Simulation summary

V₂Si₂O₇ (P1̄) by r2SCAN+U, with HSE06's ε∞ -> highest vibration at Γ, with the longitudinal shift 1289 cm⁻¹
Li3BiS3 (R-3) by HSE06 -> volume 20.3 Å³ per atom
Lu₃NiGa₅(112̄1) surface (P6̄2m), spin polarisation off by r²SCAN -> surface energy 1.39 J/m²
perovskite GdScO₃ by HSE06 -> static permittivity 25.4 [measured: static permittivity 21 (orthorhombic perovskite, single crystal, 298 K)]
SrPd₂Ge₂ (I4/mmm) by r²SCAN -> phonon-limited resistivity at 300 K along the best direction 25.62 μΩ cm
Lu₂Pd₃Ga(101̄2) surface (P3̄m1) by r²SCAN -> work function 3.75 eV
SrCo₂(AsO₄)₂ (P1̄) by r2SCAN+U -> largest atomic moment 2.58 μB, magnetisation 0.00 T, lead of parallel spins over the best other order -5 meV per magnetic atom
Cu3Au-type MnZn₃ by r²SCAN -> bulk modulus 95 GPa
Sr₂GdCu₂NbO₈ (I4/mcm) by r2SCAN+U -> density 6.49 g/cm³, energy above competing phases 5 meV/atom
TlTeS (P2₁) by r2SCAN+rVV10 -> energy of formation -0.15 eV per atom
Ca4Ta2O9 (P-3c1) by r²SCAN (remark: without LO-TO splitting) -> top optical phonon 774 cm⁻¹
Sr2ZrO4 (P42/ncm) by r²SCAN -> shear modulus 59 GPa, Young's modulus 153 GPa
simple cubic BaBiO₃ by r²SCAN -> volume 16.7 Å³ per atom [measured: BaBiO3 (C2/m): volume 16.51 Å³/atom (diffraction)]
hübnerite (MnWO₄) by r²SCAN -> free path beyond which half of the heat is carried at 300 K by the Boltzmann equation in r2SCAN 21.6 nm, share of the heat-carrying phonons' scattering that is by four-phonon collisions at 300 K by the Boltzmann equation in r2SCAN 4.7 %
Ti₅CuBi₃(112̄0) surface (P6₃/mcm) by r²SCAN -> surface energy 1.17 J/m²
Sr3Ga2Ge4O14 (C2) by HSE06 -> computed least direct gap 4.92 eV, computed band gap with spin-orbit coupling 4.87 eV, density 5.04 g/cm³, energy above competing phases -3 meV/atom